First-principles data

We ran HSE on Hg2SSe (P-4m2) (on the lattice of Cd2SSe) and found that its theoretical VBM–CBM gap is 0.2 eV.
We ran DFT-LDA on ordered Zn0.5Hg0.5Se0.25Te0.75 (Pm, monoclinic) and found that its theoretical VBM–CBM gap is 0.0 eV.
When Cu3Au-type Pt3Zn (constrained to the Pt3Ag lattice) is calculated with GGA-PBEsol, the theoretical VBM–CBM gap is 0.0 eV.
When CdZnTe2 (P-4m2) is calculated with GGA-PBE, the theoretical VBM–CBM gap is 0.7 eV.
We ran PBE0@PBE on ordered ZnS0.25Se0.375Te0.375 (Pm, monoclinic) and found that its theoretical VBM–CBM gap is 2.0 eV.
We ran PBE0@PBE on cubic perovskite caesium calcium fluoride (-1% (001) biaxial strain) and found that its theoretical VBM–CBM gap is 10.3 eV.
When ordered W0.75Mo0.25S1.75Se0.25 (P3m1, trigonal) is calculated with GFN1-xTB (tight binding), the theoretical VBM–CBM gap is 0.3 eV.
When dimagnesium silicate (P-3m1, trigonal) (initial space group P-3m1) is calculated with r²SCAN, the theoretical VBM–CBM gap is 5.6 eV. Experimentally, Mg2SiO4 (forsterite, Pnma) has a band gap of 8.4 eV (single crystal).
We ran DFT-LDA on Na2Mn2AsSb (P4mm) (-0.75% biaxial strain in the (001) plane) and found that its theoretical VBM–CBM gap is 0.2 eV.
When BiAs (P63/mmc) is calculated with HSEsol, the theoretical VBM–CBM gap is 0.0 eV.
When beta-quartz germanium(IV) oxide is calculated with r²SCAN, the theoretical VBM–CBM gap is 3.9 eV. When GeO2 (rutile, P42/mnm) is measured, the band gap is 4.68 eV.
When titanium orthosilicate (P2, monoclinic) (+1.2% (001) biaxial strain) is calculated with PBE+D2, the theoretical VBM–CBM gap is 3.8 eV.
We ran HSE06@PBE on hafnium germanate (P-4m2, tetragonal) and found that its theoretical VBM–CBM gap is 2.3 eV.
When LaLuTi2O6 (I-42m, tetragonal) (constrained to the LaLuAl2O6 lattice) is calculated with HSE, the theoretical VBM–CBM gap is 0.0 eV.
When cubic SrF2 (Fm-3m) (+1% biaxial strain in the (110) plane) is calculated with DFT-LDA, the theoretical VBM–CBM gap is 6.8 eV.
When lanthanum lutetium oxide (P3m1, trigonal) (under uniaxial strain of +1.6% in the [0001] direction) is calculated with GW (G₀W₀@PBE) (remark: doubtful), the theoretical VBM–CBM gap is 5.3 eV. In experiments on LaLuO3 (Pnma), the optical gap is 5.6 eV (at an unstated temperature, on a single crystal).
We ran GGA-PBE on GeBiSbTe4 (C2/m) (-2% biaxial strain in the (001) plane) and found that its theoretical VBM–CBM gap is 0.0 eV. As measured, unstrained GeBiSbTe4 (trigonal, R-3m) has a band gap of 0.2 eV.
We ran GW (G₀W₀@PBE) on zinc monoxide (+1.5% (0001) biaxial strain) and found that its theoretical VBM–CBM gap is 2.0 eV. In experiments on unstrained ZnO (wurtzite, P63mc), the band gap is 3.4 eV (300 K).
We ran HSE on CsCdCl3 (Pm-3m) (on the lattice of CsCdBr3) and found that its theoretical VBM–CBM gap is 2.8 eV. As measured, unstrained CsCdCl3 (P63/mmc) has an optical gap of 4.75 eV (optical absorption).
We ran HSEsol on AlB2Sb3 (Amm2, orthorhombic) and found that its theoretical VBM–CBM gap is 0.7 eV.
We ran MS2 on ScIn3N4 (P-43m) and found that its theoretical VBM–CBM gap is 1.1 eV.
When In2Ga3As3Bi2 (R3m, rhombohedral) (constrained to the In2Ga3As3Sb2 lattice) is calculated with DFT-LDA, the theoretical VBM–CBM gap is 0.0 eV.
When ordered Hf0.5Zr0.5O2 (P-4m2, tetragonal) (+2% (001) biaxial strain) is calculated with HSE06@PBE, the theoretical VBM–CBM gap is 5.9 eV.
We ran r²SCAN on anatase-type zirconium(IV) oxide and found that its theoretical VBM–CBM gap is 4.4 eV. As measured, ZrO2 (phase not stated) has a band gap of 5.7 eV (approximate).
We ran HSE06+D3(BJ) on TiSiC2 (Cm, monoclinic) (6 GPa) and found that its theoretical VBM–CBM gap is 1.7 eV.
When ordered Al0.75In0.25P (Amm2, orthorhombic) (under uniaxial strain of +0.75% in the [100] direction) is calculated with GGA-PBE, the theoretical VBM–CBM gap is 1.5 eV.
When ordered AgAl0.5In0.5Te2 (I-4, tetragonal) (+1.6% (001) biaxial strain, out-of-plane dimension fixed) is calculated with HSE06@PBE, the theoretical VBM–CBM gap is 1.3 eV.
We ran HSE06@PBE on ordered Cd0.5Zn0.5In2O4 (F-43m, cubic) (under uniaxial strain of +1.5% in the [001] direction) and found that its theoretical VBM–CBM gap is 2.5 eV.
We ran WC on Li4NiHg2Sn (R3m, rhombohedral) (under uniaxial strain of +1.6% in the [0001] direction) and found that its theoretical VBM–CBM gap is 0.0 eV.
We ran r²SCAN on MnCoNiGe (F-43m, cubic) and found that its theoretical VBM–CBM gap is 0.0 eV.
When CaNiZn (Imma) (at 3 GPa) is calculated with PW91, the theoretical VBM–CBM gap is 0.0 eV.
When Ge2Sb2Se5 (Cm, monoclinic) is calculated with rVV10 (remark: doubtful: the gap is so narrow that the bands may be crossed or inverted), the theoretical VBM–CBM gap is 0.1 eV.